CHGNet 0.3.0 (machine-learned potential) predicts that Ir<sub>2</sub>GaHf (#225) has an atomic volume of 16.0 Å³ per atom.

DFT (PBEsol) predicts that CdPb<sub>4</sub>Te<sub>5</sub> (#139) has an atomic volume of 32.2 Å³ per atom.

Measurements on Co (Fm-3m) find a volume of 11.13 Å³/atom (291 K, diffraction). r²SCAN-L gives cobalt metal (#223) an atomic volume of 10.9 Å³ per atom.

DFT (PBEsol) predicts that HgTaNi2 (P4/mmm) has an atomic volume of 14.6 Å³ per atom.

DFT (PBEsol) gives IrV<sub>5</sub> (#65) ((100) in-plane biaxial strain of +3%) an atomic volume of 13.4 Å³ per atom.

Measurements on BaB2F8 (C2/m) find a volume of 12.61 Å³/atom (200 K, diffraction). DFT-LDA gives BaB2F8 (P-3m1) an atomic volume of 12.4 Å³ per atom.

r2SCAN meta-GGA predicts that CaBSbO<sub>5</sub> (#152) has an atomic volume of 12.6 Å³ per atom.

OFR2 gives NiTiHf (#62) an atomic volume of 16.1 Å³ per atom.

Experimentally, unstrained ZrSi (Cmcm) has a volume of 17.49 Å³/atom (diffraction). HSE06 hybrid DFT predicts that beta-zirconium monosilicide (#63) (under uniaxial strain of -3% in the [001] direction) has an atomic volume of 17.2 Å³ per atom.

BEEF-vdW predicts that CuAgPdO<sub>4</sub> (#74) has an atomic volume of 12.6 Å³ per atom.

SevenNet-0 (machine-learned potential) gives RuOsK<sub>2</sub>F<sub>12</sub> (#5) an atomic volume of 19.8 Å³ per atom.

HSE06 hybrid DFT gives Rh7Ag (Fm-3m) (-1.2% biaxial strain in the (001) plane) an atomic volume of 13.8 Å³ per atom.

r2SCAN meta-GGA gives Cu3VSSe3 (R3m) an atomic volume of 21.1 Å³ per atom.

PET-OMat-S (machine-learned potential) predicts that Ga<sub>2</sub>AlIn<sub>2</sub>P<sub>4</sub>As (#8) (under uniaxial strain of -1.2% in the [100] direction) has an atomic volume of 23.3 Å³ per atom.

DFT (PBEsol) predicts that LaAu6Si2 (P4/mmm) has an atomic volume of 18.1 Å³ per atom.

MS-PBEl gives SbAl4N2As3 (I-4m2) an atomic volume of 17.9 Å³ per atom.

r2SCAN meta-GGA predicts that VRb<sub>2</sub>Br<sub>5</sub> (#107) (under uniaxial strain of -2.4% in the [001] direction) has an atomic volume of 36.4 Å³ per atom.

DFT-LDA predicts that TlY<sub>3</sub> (#221) ((111) in-plane biaxial strain of +1.5%) has an atomic volume of 26.8 Å³ per atom.

DFT (PBEsol) gives Sn<sub>2</sub>NiPd<sub>4</sub>Ag (#38) an atomic volume of 15.5 Å³ per atom.

r2SCAN meta-GGA gives Al<sub>2</sub>Pd<sub>5</sub>Np (#139) (remark: not the ground state) an atomic volume of 16.1 Å³ per atom.

HSE06 hybrid DFT predicts that ScAuAl (P-62c) (+1.6% biaxial strain in the (10-10) plane) has an atomic volume of 18.8 Å³ per atom.

r2SCAN meta-GGA predicts that Cd<sub>3</sub>BeS<sub>2</sub>Se<sub>2</sub> (#160) has an atomic volume of 24.2 Å³ per atom.

r2SCAN meta-GGA gives CdBeSiO<sub>4</sub> (#82) an atomic volume of 11.3 Å³ per atom.

As measured, C14H8S6 (P21/c) has a volume of 13.42 Å³/atom (298 K, diffraction). r²SCAN+D4 gives C<sub>14</sub>H<sub>8</sub>S<sub>6</sub> (#14) an atomic volume of 12.9 Å³ per atom.

DFT (PBEsol) gives Os<sub>2</sub>TaMg (#123) an atomic volume of 15.3 Å³ per atom.

PET-OMat-S (machine-learned potential) predicts that PuIn2 (Cmmm) (+2.25% biaxial strain in the (100) plane) (remark: not the ground state) has an atomic volume of 26.2 Å³ per atom.

optB88-vdW predicts that PdPtSi<sub>2</sub> (#11) ((100) in-plane biaxial strain of -1%) has an atomic volume of 15.4 Å³ per atom.

r2SCAN meta-GGA predicts that Rb2I3BrF2 (Pmm2) has an atomic volume of 34.2 Å³ per atom.

HISS gives SrAg2Te2 (C2/c) an atomic volume of 31.7 Å³ per atom.

optB88-vdW gives In<sub>2</sub>KTlO<sub>2</sub> (#8) an atomic volume of 23.0 Å³ per atom.

HSE06+D3 predicts that C<sub>10</sub>H<sub>4</sub>F<sub>2</sub>O<sub>2</sub>Te (#62) has an atomic volume of 12.5 Å³ per atom.

DFT (PBEsol) gives Cd<sub>4</sub>SSe<sub>2</sub>Te (#38) (at 8 GPa) an atomic volume of 25.3 Å³ per atom.